Compound	Case	observed	Theory	Calculated smallest direct gap [eV]
m-zirconia	under 6 GPa pressure	ZrO2 (monoclinic, P21/c) at ambient pressure: smallest direct gap 5.3 eV (electron energy loss spectroscopy)	TASK	5.198
B1 lithium chloride	-	band gap 9.4 eV	PBE+D3(BJ)	6.563